First-principles data

Formula, Symmetry, System, experiment, Functional, Remark, Result
Hg2TeO3 (mercury(I) tellurite), "Pma2, #28", at 1 GPa, -, HSE06@PBE, "doubtful: the step to a band edge, which was taken from another method's bands, may not hold here", theoretical lowest direct bandgap 2.802 eV
GaAl2N3, P3m1, -, -, DFT (PBE), -, electron band mass 0.24 m₀
TaVC2, P4/mmm, at 5 GPa, -, DFT (PBE), -, DOS within ~0.2 eV of EF 0.478 states/eV per atom; average vF 5.440 10⁵ m/s
MnFeP2O6, "Cm, #8", -, -, DFT (PBE), -, heat of formation -1.4 eV atom⁻¹
6H-SiC, P63mc, started as P63mc, -, Vashishta (force field), -, energy relative to the P3m1 phase -2.61 meV atom⁻¹
WC-type vanadium carbide, -, "(0001) in-plane biaxial strain of +2%, no out-of-plane cell relaxation", -, DFT (PBE), -, DOS within ~0.2 eV of EF 0.737 states/eV per atom; average vF 2.656 10⁵ m/s; DOS spin polarization near EF -5.04 %; maximum local spin moment 0.509 μ_B
Rh2Ni3Al10, "P4/mmm, #123", under biaxial strain of +4.5% in the (001) plane, -, DFT (PBEsol), -, DOS within ~0.4 eV of EF 0.405 states/eV per atom; E_strained − E_unstrained 43.29 meV atom⁻¹; ⟨σ∥⟩ (tension positive) 9.379 GPa
SbNbO4, "P21/c, #14", -, "SbNbO4 (stibiocolumbite, Pna21): refractive index = 2.4588 (single crystal, at 589 nm, greatest principal value)", DFT (PBEsol), -, "lowest ω_opt(Γ) (< 0 if imaginary) 51.41 cm^-1; one-third of the trace of the high-frequency dielectric tensor 6.168; n_avg (long-wavelength limit, mean over directions) 2.484"
VCr4SiC, Cmc21, -, -, DFT (PBE), -, unit cell dimension a 10.28 Å; unit-cell parameter b 7.927 Å; c-axis lattice parameter 7.544 Å
YSc2N3, "P-3m1, #164", -, -, PET-OMAD-S (machine-learned potential), -, cell volume per atom 12 Å3/atom
Li3Ge2, "P4/mbm, #127", -, -, DFT (r2SCAN), doubtful, DOS within ~0.2 eV of EF 0.273 states/eV per atom
BC2N, "P2221, #17", under biaxial strain of -0.8% in the (010) plane, -, PET-MAD-S 1.6 (machine-learned potential), -, E_strained − E_unstrained 2.167 meV atom⁻¹; ⟨σ∥⟩ (tension positive) -7.484 GPa
Al2InGaTeSe3, -, "2D form, isotropic in-plane strain of +1%", -, DFT-LDA, -, "E_strained − E_unstrained 1.697 meV atom⁻¹; average in-plane stress σ2D (+ tensile, − compressive) 0.834 N/m"
SnWO5, "Pmn21, #31", -, -, revTPSS, -, theoretical band-gap energy 0.9 eV
Ta3CN2, "Imm2, #44", under biaxial strain of +3% in the (001) plane, -, DFT (PBEsol), -, unit cell dimension a 5.994 Å; unit-cell parameter b 9.278 Å; c-axis lattice parameter 5.150 Å; mass density 13.52 g/cm^3; mean nearest-neighbour distance 2.095 Å; minimum first-shell distance around C 2.091 Å
InGa2Al3Sb6, "Pm, #6", -, -, PET-OMat-S+D3(BJ) (machine-learned potential), -, bulk modulus B 50 GPa
rock salt hafnium nitride, "Fm-3m, #225", -, volume = 11.53 Å³/atom (diffraction), optB88-vdW, -, cell volume per atom 12 Å3/atom
Ga5P3As2, "R3m, #160", -, -, DFT (PBEsol), -, heat of formation -0.4 eV atom⁻¹
SiSn, "C2/c, #15", -, -, DFT (PBEsol), -, theoretical band-gap energy 0.0 eV
Sn2SSe, "R-3m, #166", -, -, DFT (PBEsol), -, Hill-averaged shear modulus GH 30.94 GPa; E_VRH 78.75 GPa; elastic constant C11 97.66 GPa; elastic constant C12 29.69 GPa; elastic constant C13 46.27 GPa; elastic constant C33 79.57 GPa
Nb5C6, "P63/mcm, #193", -, -, DFT (PBEsol), -, DOS within ~0.4 eV of EF 0.315 states/eV per atom
GaAlAs2, "P3m1, #156", "ordering with P3m1 symmetry, 33% of pairs unlike", -, DFT (PBE), -, theoretical band-gap energy 0.7 eV
InAlPSb, "Pmm2, #25", -, -, MACE-MPA-0 (machine-learned potential), -, lowest ω_opt(Γ) (< 0 if imaginary) 66.24 cm^-1
Pb2TiHfO6, "Pmm2, #25", "(001) in-plane biaxial strain of -3%, no out-of-plane cell relaxation", -, DFT-LDA, -, mean nearest-neighbour distance 2.008 Å; minimum first-shell distance around Ti 1.785 Å; largest Ti–ligand distance in the first coordination shell 1.957 Å
cubic gallium antimonide, -, -, "band gap = 0.7 eV (cubic, 300 K)", MS2, -, theoretical band-gap energy 0.4 eV
W3TiS7Se, "P3m1, #156", -, -, MACE-MPA-0 (machine-learned potential), doubtful: it includes the strain energy of another functional's geometry, heat of formation -0.8 eV atom⁻¹
IrO2 (iridium oxide), "Pa-3, #205", -, -, optB88-vdW, -, polycrystalline transverse sound velocity 3.368 km s⁻¹; Debye temperature from elastic constants 521.4 K
YScGa2N4, R-3m, on the lattice of YScIn2N4, -, DFT (PBEsol), -, mean nearest-neighbour distance 2.311 Å; average nearest-neighbor distance at the 6-coordinate Ga site 2.293 Å
K2PtH6, Fm-3m, -, -, DFT (PBE), -, theoretical lowest direct bandgap 4.110 eV
Nd2CuO4 (neodymium cuprate), "I4/mmm, #139", -, "a = 3.945, c = 12.171 Å (diffraction), density = 7.3 g/cm³ (tetragonal)", DFT (PBEsol), -, unit cell dimension a 3.894 Å; c-axis lattice parameter 11.76 Å; mass density 7.746 g/cm^3; mean nearest-neighbour distance 2.148 Å; minimum first-shell distance around Nd 2.298 Å; largest Nd–ligand distance in the first coordination shell 2.298 Å
NbTaO4, "I-4m2, #119", -, -, DFT (r2SCAN), doubtful: it includes the strain energy of another functional's geometry, heat of formation -2.8 eV atom⁻¹
Zn2SSe, P3m1, -, -, Stillinger-Weber (force field), -, cell volume per atom 21 Å3/atom